Simulation summary

Formula; Space group; System; Theory; Volume [Å³/atom]; measured
MgMn3SeTe3; C2; -; r2SCAN meta-GGA; 30.2; -
InRhIrTi; I4̄m2; -; HSE12; 15.4; -
Zn₃Mg₃GeO₈; C2/m; -; r2SCAN meta-GGA; 10.0; -
tin sesquiselenide; R3̄m; -; DFT-LDA; 24.5; -
scheelite-type lutetium vanadate; -; (110) in-plane biaxial strain of +2.4%; r²SCAN-L; 11.7; unstrained LuVO4 (I41/amd): volume = 12.80 Å³/atom (298 K, diffraction)
LaAuSn; F-43m; -; DFT-LDA; 26.6; -
Cu₂LiKBr₄; I222; uniaxially strained by +1% along [010]; HISS; 28.7; -
PtCo; Pmma; -; r2SCAN meta-GGA; 13.4; PtCo (P4/mmm): volume = 13.34 Å³/atom (diffraction)
VCrIr3Mn3; P-6m2; -1% uniaxial strain along [11-20]; SevenNet-l3i5 (machine-learned potential); 12.9; -
Lu₃YSb₂Te₂; Cm; -; r²SCAN+SOC; 28.2; -
BaPb2V6O18; C2; -; MACE-MPA-0 (machine-learned potential); 16.2; -
Ag₃Cu₂Mg₃; P6̄2m; -; r2SCAN meta-GGA; 16.6; -
Hf4ZnCu; P4/mmm; -; SevenNet-0 (machine-learned potential); 19.3; -
CuAgNiCo; Pmm2; -; GGA-PBEsol; 12.3; -
InYSTe; R3m; -; PET-MAD-S 1.6 (machine-learned potential); 30.2; -
SnAu₂Ag₃; C2; -; r²SCAN+SOC; 18.2; -
MnP-type nickel monosilicide; Pnma; uniaxially strained by +0.75% along [010]; SOGGA; 11.7; unstrained NiSi (Pnma): volume = 12.09 Å³/atom (diffraction)
CaHN; I4mm; -; PET-OMAD-S (machine-learned potential); 11.4; -
Pd₂W; Immm; -; GGA-PBEsol; 14.6; -
B2 VRu; Pm-3m; -; SCAN+rVV10; 13.1; volume = 13.37 Å³/atom (diffraction)
GaInPSb; R3m; uniaxially strained by +1.2% along [0001]; PET-OMat-S (machine-learned potential); 28.5; -
CsK3Se2; P-4m2; -; GGA-PBEsol; 39.9; -
AuPd₄Cr; Pmmm; -; GGA-PBEsol; 14.7; -
Al₂GaPSb₂; P3m1; (0001) in-plane biaxial strain of +3.6%; GGA-PBEsol; 27.6; -